crystal & space group & system & method & result & experimental value \\
\hline
H$_6$NC$_2$OCl & P2$_1$/m, #11 & P$_{C}$ (next to 3 H), substitution level 1/8 & HSE06+D3 & length of lattice vector a 5.855 Å; unit-cell edge length b 6.357 Å; unit cell dimension c 6.339 Å; doped-site bond distance d$_{avg}$, averaged over the 3 nearest neighbours 1.413 Å; relative change in mean atomic volume 4.130 % & - \\
Ru3GaAl2 & Cmmm & - & r²SCAN & length of lattice vector a 4.222 Å; unit-cell edge length b 12.68 Å; unit cell dimension c 2.988 Å & - \\
YPtAs & P6$_3$/mmc, #194 & La$_{Y}$ (site 1 of 2), substitution level 1/12 & r²SCAN & length of lattice vector a 4.276 Å; unit cell dimension c 15.45 Å; doped-site bond distance d$_{avg}$, averaged over the 12 nearest neighbours 3.186 Å; relative change in mean atomic volume 0.953 % & - \\
Y$_5$Zn & P4/mmm, #123 & - & GGA-PBEsol & length of lattice vector a 3.518 Å; unit cell dimension c 13.50 Å; mass density 5.069 g/cm3; mean NN distance 3.268 Å; shortest interatomic distance 3.032 Å & - \\
ZrTi$_5$NbN$_7$ & Cm, #8 & - & r²SCAN & length of lattice vector a 10.12 Å; unit-cell edge length b 3.054 Å; unit cell dimension c 9.156 Å & - \\
Na4Ca2Ge2ICl11 & P1 & close pair & HSE & length of lattice vector a 10.30 Å; unit-cell edge length b 10.28 Å; unit cell dimension c 10.33 Å; closest separation of the I atom pair 4.031 Å & - \\
Ba$_6$Sr$_2$Pd & Fm$\bar{3}$m, #225 & - & r²SCAN & length of lattice vector a 12.84 Å; mass density 3.469 g/cm3; mean NN distance 3.454 Å; shortest interatomic distance 3.144 Å & - \\
BaHOBr & Pnma, #62 & Cl$_{Br}$, substitution level 1/8 & HSE & length of lattice vector a 7.577 Å; unit-cell edge length b 4.375 Å; unit cell dimension c 10.70 Å; doped-site bond distance d$_{avg}$, averaged over the 2 nearest neighbours 3.076 Å; relative change in mean atomic volume -1.205 % & - \\
B2 RuAl & Pm-3m & Au substituting for Al, 1 in 16 & r²SCAN & length of lattice vector a 2.994 Å; doped-site bond distance d$_{avg}$, averaged over the 8 nearest neighbours 2.615 Å; relative change in mean atomic volume 1.208 % & - \\
Cd5Hg3S8 & P3m1 & Te substituting for S (site 3 of 8), 1 in 24 & r²SCAN & length of lattice vector a 4.199 Å; unit cell dimension c 27.33 Å; doped-site bond distance d$_{avg}$, averaged over the 4 nearest neighbours 2.784 Å; relative change in mean atomic volume 1.341 % & - \\
RbKAu2 & Amm2 & - & r²SCAN & length of lattice vector a 4.820 Å; unit-cell edge length b 4.687 Å; unit cell dimension c 12.14 Å; mass density 6.278 g/cm3; mean NN distance 3.169 Å; shortest interatomic distance 2.899 Å & - \\
MgCu2 & P63/mmc & Mn substituting for Mg, 1 in 12 & r²SCAN & length of lattice vector a 4.917 Å; unit cell dimension c 7.992 Å; doped-site bond distance d$_{avg}$, averaged over the 16 nearest neighbours 2.890 Å; relative change in mean atomic volume -0.599 % & - \\
In$_3$Al$_2$Sb$_5$ & R3m, #160 & Ga$_{Al}$ (site 2 of 2), substitution level 1/8 & r²SCAN & length of lattice vector a 4.526 Å; unit cell dimension c 55.45 Å; doped-site bond distance d$_{avg}$, averaged over the 4 nearest neighbours 2.713 Å; relative change in mean atomic volume -0.045 % & - \\
SrY4In5 & P4/mmm & - & r²SCAN & length of lattice vector a 3.820 Å; unit cell dimension c 19.01 Å; mass density 6.088 g/cm3; mean NN distance 3.273 Å; shortest interatomic distance 3.235 Å & - \\
La6PtZn5 & Cmmm & - & r²SCAN & length of lattice vector a 5.282 Å; unit-cell edge length b 15.87 Å; unit cell dimension c 7.462 Å; mass density 7.195 g/cm3; mean NN distance 3.169 Å; shortest interatomic distance 3.142 Å & - \\
Ca$_3$CuRhO$_6$ & C2/c, #15 & - & GGA-PBEsol & length of lattice vector a 8.971 Å; unit-cell edge length b 9.175 Å; unit cell dimension c 6.356 Å & - \\
PtIn$_2$ & Fm$\bar{3}$m, #225 & Hg$_{In}$, substitution level 1/16 & r²SCAN & length of lattice vector a 6.406 Å; doped-site bond distance d$_{avg}$, averaged over the 4 nearest neighbours 2.824 Å; relative change in mean atomic volume 0.102 % & - \\
LaTl$_2$BiSe$_4$ & P2/m, #10 & Sb$_{Bi}$, substitution level 1/4 & GGA-PBEsol & length of lattice vector a 7.421 Å; unit-cell edge length b 4.283 Å; unit cell dimension c 7.890 Å; doped-site bond distance d$_{avg}$, averaged over the 6 nearest neighbours 2.897 Å; relative change in mean atomic volume -0.458 % & - \\
La$_2$Te$_3$MoO$_{12}$ & Pnma, #62 & - & HSE & length of lattice vector a 7.412 Å; unit-cell edge length b 11.70 Å; unit cell dimension c 13.67 Å & a = 7.315, b = 11.711, c = 13.602 Å (293 K, diffraction, on the paper's own axes) \\
Ti4SiC2As & P-6m2 & - & r²SCAN & length of lattice vector a 3.134 Å; unit cell dimension c 12.34 Å & - \\
Ti$_2$RuAu & P4/mmm, #123 & - & r²SCAN & length of lattice vector a 3.056 Å; unit cell dimension c 6.737 Å; mass density 10.39 g/cm3; mean NN distance 2.693 Å; shortest interatomic distance 2.644 Å & - \\
Mo$_2$Ga$_2$C & P6$_3$/mmc, #194 & vanadium atom occupying a molybdenum lattice site, doped with 25% vanadium & r²SCAN & length of lattice vector a 3.005 Å; unit cell dimension c 17.98 Å; doped-site bond distance d$_{avg}$, averaged over the 3 nearest neighbours 2.025 Å; relative change in mean atomic volume -2.749 % & - \\
MgCd$_3$SeTe$_3$ & R3m, #160 & - & r²SCAN & length of lattice vector a 4.533 Å; unit cell dimension c 44.49 Å & - \\
WAlO$_4$ & C2/m, #12 & - & GGA-PBEsol & length of lattice vector a 9.120 Å; unit-cell edge length b 5.719 Å; unit cell dimension c 4.563 Å; lattice parameter β (conventional cell) 92.25 ° & a = 9.069, b = 5.705, c = 4.541 Å (X-ray diffraction, on the paper's own axes) \\